C8H24N6NiO4 (P-1) by LDA+U → volume 7 Å³ per atom [expt.: volume 8.43 Å³/atom (296 K, diffraction)]
Mg2Ga (P-62c), 4 GPa by DFT (PBEsol) → volume 18 Å³ per atom [expt.: Mg2Ga (P-62c) at ambient pressure: volume 20.15 Å³/atom (diffraction)]
LaY2RhPd2Al3 (Amm2), keeping the LaY2RhPd2Sn3 lattice by mBEEF → calculated band gap 0.0 eV
Na2TlNbO4 (I-42m) by hybrid DFT (HSE06) → calculated smallest direct gap 4.734 eV, hole mass (harmonic mean over directions) 2.163 m_e
Ni2Cu4Al (R3m), -1.6% (0001) biaxial strain by hybrid DFT (HSE06) → density of states within about 0.2 eV of the Fermi level 0.275 states/eV per atom, largest spin moment on one atom 1.076 μB
Sn3Ge2 (Cm) by TM → density of states within about 0.2 eV of the Fermi level 0.431 states/eV per atom
C6H8N2 (P21/c) by r2SCAN+D3(BJ) → volume 9 Å³ per atom [expt.: volume 9.28 Å³/atom (183 K, diffraction)]
güggenite (MgCu2O3), +4.5% shear, axes [001] and [010] by MGGAC → density of states within about 0.4 eV of the Fermi level 0.353 states/eV per atom
Mg2Pb3Se3S2 (Imm2), uniaxially strained by -0.75% along [100] by DFT (r2SCAN) → hole mass (harmonic mean over directions) 0.305 m_e, energy relative to the unstrained cell 0.360 meV/atom, uniaxial stress, positive in tension -0.595 GPa
Ge7C (Pm) by mBEEF (remark: doubtful: it includes the strain energy of another functional's geometry) → formation energy 0.3 eV per atom
BaZnCd6 (P4/mmm), +1% (110) biaxial strain by DFT (PBEsol) → volume 25 Å³ per atom
Nb7C2N5 (Immm), +2% (010) biaxial strain by DFT (PBEsol) → density of states within about 0.4 eV of the Fermi level 0.429 states/eV per atom, energy relative to the unstrained cell 16.48 meV/atom, mean in-plane stress, positive in tension 12.07 GPa
EuPt2C (P6222) by PBE+U → lattice constant a 5.490 Å, lattice constant c 7.879 Å
Pd6AuCu (P4/mmm), -1.2% uniaxial strain along [001] by DFT (PBEsol) → volume 14 Å³ per atom
PbGeSi4N8 (I-4) by DFT (PBEsol) → hole mass (harmonic mean over directions) 1.425 m_e
SmFe2C2 (I4/mmm), +1.5% (100) biaxial strain by DFT (PBEsol) → density of states within about 0.2 eV of the Fermi level 1.967 states/eV per atom, spin polarisation near the Fermi level 70.82 %, largest spin moment on one atom 5.525 μB, energy relative to the unstrained cell 4.908 meV/atom, mean in-plane stress, positive in tension 4.292 GPa
C10H10Br2N2 (P-1), at 3 GPa by EV93 → mean electron effective mass 2.13 electron masses
SeO2 (P212121), +1.2% shear, axes [100] and [001] by SCAN → calculated band gap 3.8 eV
V5Ir4Pd (P4/mmm) by DFT-LDA (remark: doubtful: it includes the strain energy of another functional's geometry) → formation energy -0.4 eV per atom
C5H5FBrN (P21/m) by HSE06+D3 → lattice constant a 6.626 Å, lattice constant b 6.093 Å, lattice constant c 8.408 Å, density 1.817 g/cm³, mean distance to the nearest neighbour 1.191 Å, β of the conventional cell 106.5 °
TiSi3TaC5 (P3m1) by PBEsol+SOC → density of states within about 0.2 eV of the Fermi level 0.294 states/eV per atom
Sr2ZnO2I2 (C2/m) by DFT-LDA (remark: without LO-TO splitting) → highest zone-center phonon frequency 663 cm⁻¹
MgZn4SSe4 (I-4m2), keeping the CdZn4SSe4 lattice by DFT (r2SCAN) → hole mass (harmonic mean over directions) 0.362 m_e
Ta4Co3Ir3Al6 (C2) by optB88-vdW → net magnetic moment 0.2 μB per atom
TaW6Mo (P4/mmm) by HSE12s → volume 16 Å³ per atom
TiAs2O6F2 (P-3m1), keeping the TiP2O6F2 lattice by r2SCAN+D3(BJ) → calculated smallest direct gap 3.178 eV
Hf4Cu3 (I4/mmm) by DFT (r2SCAN) → density 12.32 g/cm³, mean distance to the nearest neighbour 2.742 Å, lattice constant a 3.205 Å, lattice constant c 23.73 Å, mean distance from the Hf site to its first shell of neighbours 3.046 Å
CoNi5Al (I4mm) by DFT (r2SCAN) → net magnetic moment 0.6 μB per atom
Sr2MnReO6 (Fm-3m) by DFT (PBEsol) (remark: doubtful) → net magnetic moment 0.2 μB per atom [expt.: Sr2MnReO6 (double perovskite, P21/c): saturation moment per atom 0.28 μB (4.2 K, at 5 T)]
θ-Al2O3, uniaxially strained by +1.2% along [100] by DFT (PBEsol) → volume 9 Å³ per atom [expt.: unstrained Al2O3 (C2/m): volume 9.37 Å³/atom (diffraction)]
C22H14N2O2S (C2/c) by r2SCAN+D4 (remark: doubtful) → mean electron effective mass 3.83 electron masses
C18H18Cl2N2O2 (P-1) by HSE06+D3(BJ) → calculated band gap 3.9 eV